{"compound": "Ni", "space_group": "Fm-3m", "method": "r2SCAN+rVV10", "elastic constant C12 [GPa]": 178.4, "elastic constant C44 [GPa]": 148.8, "largest spin moment on one atom [μB]": 0.720, "Poisson's ratio (Hill average)": 0.291, "longitudinal speed of sound in a polycrystal [km/s]": 6.285, "transverse speed of sound in a polycrystal [km/s]": 3.414, "measured": "C12 147 GPa (fcc, single crystal), C44 123.5 GPa (single crystal, 298 K), ordered moment 0.62 μB (for Ni, neutron scattering), Poisson's ratio 0.31 (polycrystal, 295 K), longitudinal speed of sound 5700 m/s (293 K), transverse speed of sound 3078 m/s (293 K, unmagnetised, hard)"}